DFT results

Calculations on TlSbO3 (space group R-3) with GGA-PBEsol yield a C33 of 13.98 GPa, a C44 of 11.03 GPa, a Hill-averaged Poisson ratio of 0.247, a longitudinal sound velocity v_l (polycrystalline) of 2.906 km/s, a polycrystalline transverse sound velocity of 1.685 km/s and a Debye temperature from elastic constants of 213.3 K.
With GGA-PBEsol, we obtain for Al5NbTi2 (space group P4/mmm) a C33 of 219.2 GPa, a C44 of 101.6 GPa, a Hill-averaged Poisson ratio of 0.227, a longitudinal sound velocity v_l (polycrystalline) of 7.378 km/s, a polycrystalline transverse sound velocity of 4.383 km/s and a Debye temperature from elastic constants of 576.5 K.
Calculations on Hf2TiC3 (space group P-3m1) with GGA-PBEsol yield a C33 of 477.1 GPa, a C44 of 195.7 GPa, a ħω_p (directional average) of 3.578 eV, a Drude ħω_p (ab-plane component) of 3.530 eV, a Drude plasma frequency for light polarized along c of 3.673 eV and a ρ × λ (directional average) of 25.14 10⁻¹⁶ Ω m².
Calculations on SnAuAg (space group I4/mmm) with GGA-PBEsol yield a C33 of 131.8 GPa, a C44 of 28.51 GPa, a Hill-averaged Poisson ratio of 0.384, a longitudinal sound velocity v_l (polycrystalline) of 3.341 km/s, a polycrystalline transverse sound velocity of 1.449 km/s and a Debye temperature from elastic constants of 180.4 K.
With LDA, we obtain for GaBP2 (space group P3m1) a C33 of 325.3 GPa, a C44 of 70.06 GPa, a Hill-averaged Poisson ratio of 0.204, an empirically predicted hardness H_V of 12.99 GPa, a longitudinal sound velocity v_l (polycrystalline) of 7.732 km/s and a polycrystalline transverse sound velocity of 4.717 km/s.
Calculations on ordered Hf0.5Zr0.5N (space group P-6m2) with GGA-PBEsol yield a C33 of 557.3 GPa, a C44 of 125.3 GPa, a ħω_p (directional average) of 5.024 eV, a Drude ħω_p (ab-plane component) of 3.538 eV, a Drude plasma frequency for light polarized along c of 7.121 eV and a ρ × λ (directional average) of 13.25 10⁻¹⁶ Ω m².
Calculations on Ti2TaHfN4 (space group I-4m2) with r²SCAN yield a C33 of 632.7 GPa, a C44 of 140.3 GPa, a Hill-averaged Poisson ratio of 0.251, a longitudinal sound velocity v_l (polycrystalline) of 7.274 km/s, a polycrystalline transverse sound velocity of 4.194 km/s and a Debye temperature from elastic constants of 636.1 K.
Calculations on SnSi7 (space group P-4m2) with GGA-PBEsol yield a C33 of 138.4 GPa, a C44 of 63.64 GPa, a Hill-averaged Poisson ratio of 0.240, an empirically predicted hardness H_V of 8.015 GPa, a longitudinal sound velocity v_l (polycrystalline) of 7.156 km/s and a polycrystalline transverse sound velocity of 4.186 km/s.
With GGA-PBEsol, we obtain for HgCd2S3 (space group P3m1) a C33 of 94.62 GPa, a C44 of 14.71 GPa, a Hill-averaged Poisson ratio of 0.373, a longitudinal sound velocity v_l (polycrystalline) of 3.818 km/s, a polycrystalline transverse sound velocity of 1.720 km/s and a Debye temperature from elastic constants of 197.3 K.
With GGA-PBEsol, we obtain for Ba2NH (space group R-3m) (+0.5% biaxial strain in the (0001) plane) a C33 of 53.52 GPa, a C44 of 19.73 GPa, a strain energy of 0.232 meV atom⁻¹, an average in-plane stress (σ_xx + σ_yy)/2 (tensile > 0) of 0.421 GPa, a Hill-averaged Poisson ratio of 0.253 and a longitudinal sound velocity v_l (polycrystalline) of 3.532 km/s.
With GGA-PBEsol, we obtain for delafossite CuAlO2 (space group R-3m) a C33 of 581.0 GPa, a C44 of 37.95 GPa, a Hill-averaged Poisson ratio of 0.304, a longitudinal sound velocity v_l (polycrystalline) of 7.545 km/s, a polycrystalline transverse sound velocity of 4.004 km/s and a Debye temperature from elastic constants of 619.9 K.
Calculations on Nb2TaHfC4 (space group P4/mmm) with GGA-PBEsol yield a C33 of 689.7 GPa, a C44 of 183.7 GPa, a Hill-averaged Poisson ratio of 0.212, a longitudinal sound velocity v_l (polycrystalline) of 7.422 km/s, a polycrystalline transverse sound velocity of 4.485 km/s and a Debye temperature from elastic constants of 658.7 K.
Calculations on AlInO3 (space group R3m) ((0001)-plane biaxial strain: +1.2%) with GGA-PBEsol yield a C33 of 308.9 GPa, a C44 of 104.1 GPa, a strain energy of 3.091 meV atom⁻¹, an average in-plane stress (σ_xx + σ_yy)/2 (tensile > 0) of 4.057 GPa, a Hill-averaged Poisson ratio of 0.300 and a longitudinal sound velocity v_l (polycrystalline) of 7.254 km/s.
Calculations on AlBP2 (space group R3m) (+0.8% uniaxial strain along [0001]) with GGA-PBEsol yield a C33 of 276.0 GPa, a C44 of 60.74 GPa, a strain energy of 0.805 meV atom⁻¹, a uniaxial stress (+ tensile, − compressive) of 2.060 GPa, a Hill-averaged Poisson ratio of 0.221 and a longitudinal sound velocity v_l (polycrystalline) of 8.808 km/s.
Experiment gives unstrained PbTiO3 (P4mm) a C33 of 105 GPa (single crystal, Brillouin scattering) and a C44 of 71 GPa (single crystal, Brillouin scattering). Experiment gives unstrained PbTiO3 (tetragonal perovskite, P4mm) a Poisson's ratio of 0.2. With GGA-PBEsol, we obtain for tetragonal lead titanium oxide (space group P4mm) ((001)-plane biaxial strain: +1.6%) a C33 of 74.02 GPa, a C44 of 36.74 GPa, a strain energy of 2.745 meV atom⁻¹, a Hill-averaged Poisson ratio of 0.283, a longitudinal sound velocity v_l (polycrystalline) of 4.439 km/s and a polycrystalline transverse sound velocity of 2.440 km/s.
With GGA-PBEsol, we obtain for α-ditantalum carbide (space group P-3m1) (at p = 9 GPa) a C33 of 588.1 GPa, a C44 of 153.2 GPa, a Hill-averaged Poisson ratio of 0.278, a longitudinal sound velocity v_l (polycrystalline) of 5.800 km/s, a polycrystalline transverse sound velocity of 3.217 km/s and a Debye temperature from elastic constants of 451.3 K.
Calculations on Cd2MgSe3 (space group P3m1) with GGA-PBEsol yield a C33 of 79.18 GPa, a C44 of 13.21 GPa, a Hill-averaged Poisson ratio of 0.363, a longitudinal sound velocity v_l (polycrystalline) of 3.809 km/s, a polycrystalline transverse sound velocity of 1.764 km/s and a Debye temperature from elastic constants of 195.9 K.
With GGA-PBEsol, we obtain for AlB2-type NbB2 (space group P6/mmm) a C33 of 466.4 GPa, a C44 of 236.2 GPa, a max. Γ phonon freq. (computed cell) of 815.3 1/cm, a Hill-averaged Poisson ratio of 0.208, a longitudinal sound velocity v_l (polycrystalline) of 9.249 km/s and a polycrystalline transverse sound velocity of 5.616 km/s.
In the lab, SnS2 (2H (also labelled 1T), trigonal berndtite, P-3m1) at ambient pressure shows a C33 of 39 GPa (single crystal, 295 K, rho*v_L^2 from time-domain Brillouin scattering velocity). With PBE+D3(BJ), we obtain for 2H-stannic sulfide (space group P-3m1) (at p = 4.5 GPa) a C33 of 74.15 GPa, a C44 of 24.39 GPa and a Hill-averaged Poisson ratio of 0.287.
With GGA-PBEsol, we obtain for GaBAs2 (space group P-4m2) a C33 of 177.5 GPa, a C44 of 74.17 GPa, a Hill-averaged Poisson ratio of 0.225, an empirically predicted hardness H_V of 9.873 GPa, a longitudinal sound velocity v_l (polycrystalline) of 5.860 km/s and a polycrystalline transverse sound velocity of 3.490 km/s.
Calculations on lithium hexafluoroarsenate(V) (space group R-3) with GGA-PBEsol yield a C33 of 56.86 GPa, a C44 of 20.91 GPa, a Hill-averaged Poisson ratio of 0.136, a longitudinal sound velocity v_l (polycrystalline) of 3.509 km/s, a polycrystalline transverse sound velocity of 2.277 km/s and a Debye temperature from elastic constants of 325.2 K.
Calculations on Li3Al2 (space group R-3m) with GGA-PBEsol yield a C33 of 91.24 GPa, a C44 of 29.27 GPa, a Hill-averaged Poisson ratio of 0.152, a longitudinal sound velocity v_l (polycrystalline) of 7.505 km/s, a polycrystalline transverse sound velocity of 4.807 km/s and a Debye temperature from elastic constants of 625.6 K.
Calculations on Rh2SrP2 (space group I4/mmm) with GGA-PBEsol yield a C33 of 98.15 GPa, a C44 of 26.79 GPa, a Hill-averaged Poisson ratio of 0.303, a longitudinal sound velocity v_l (polycrystalline) of 4.820 km/s, a polycrystalline transverse sound velocity of 2.562 km/s and a Debye temperature from elastic constants of 326.3 K.
With r²SCAN, we obtain for AlB2-type lutetium diboride a C33 of 364.5 GPa, a C44 of 185.7 GPa, a ħω_p (directional average) of 5.844 eV, a Drude ħω_p (ab-plane component) of 5.927 eV, a Drude plasma frequency for light polarized along c of 5.674 eV and a ρ × λ (directional average) of 10.92 10⁻¹⁶ Ω m².